Simulation summary

AlCu2Co (Pmmm) by SevenNet-l3i5 (machine-learned potential) => E_f -0.20 eV atom⁻¹
Al3PSb2 (Imm2), +4.5% (001) biaxial strain by r2SCAN meta-GGA => minimum optical phonon frequency ω_min at the Γ point (imaginary modes negative) 77.26 cm⁻¹, mean phonon thermal conductivity κ_ph at a temperature of 300 K 28.16 W/(m K), isotropic average of the lattice thermal conductivity tensor at 300 K in the absence of isotopic disorder 28.70 W/(m K)
Cu2BaSiS4 (I-42m) by r2SCAN meta-GGA (remark: without LO-TO splitting) => top zone-centre optical mode 513 cm⁻¹
Cr3WSb8 (P422), -3.6% biaxial strain in the (110) plane by r2SCAN meta-GGA (remark: without LO-TO splitting) => top zone-centre optical mode 238 cm⁻¹
Be2KBO3F2 (R32), (10-10) plane strained biaxially by -2.25%, remaining dimensions unchanged by HSE06 hybrid DFT => theoretical minimum direct band gap 8.309 eV; vs expt.: unstrained Be2KBO3F2 (R32): optical gap 8.43 eV (UV absorption edge)
Fe3Ge (Pm-3m), +0.8% biaxial strain in the (001) plane by r2SCAN meta-GGA => density of states within about 0.2 eV of the Fermi energy 0.390 states/eV per atom, Fermi-surface average of v_F 5.328 10⁵ m/s, spin polarisation near the Fermi level 7.45 %, largest local magnetic moment (spin contribution) 2.759 μ_B, energy difference ΔE with respect to the unstrained lattice 0.823 meV per atom, mean in-plane normal stress in the tension-positive convention 1.371 GPa; vs expt.: unstrained Fe3Ge (Pm-3m): ordered moment 2.2 μB (for Fe, magnetization and Mossbauer spectroscopy)
RuTaO4 (I41md) by HSE06 hybrid DFT (remark: without LO-TO splitting) => top zone-centre optical mode 853 cm⁻¹
Zn4BeSe2Te3 (Cm), external pressure of 3 GPa by DD-r2SCANH => theoretical E_g 2.66 eV
LaMg2Si2 (P4/mmm) by DFT (PBEsol) => atomic volume 21.1 Å3/atom
Cd2Zn3S2Se3 (Imm2), +1.5% biaxial strain in the (001) plane by r2SCAN meta-GGA => lattice parameter a 4.091 Å, cell parameter along the b axis 4.109 Å, c-axis lattice parameter 28.43 Å, theoretical density 5.016 g/cm^3, avg. NN distance r_NN 2.473 Å, d_min(Se–first shell) 2.466 Å
NbTaHfC3 (I4mm) by r2SCAN+D3(BJ)+SOC => density of states within about 0.2 eV of the Fermi energy 0.299 states/eV per atom
BaAuGe3 (I4mm) by SevenNet-l3i5 (machine-learned potential) => E_f -0.45 eV atom⁻¹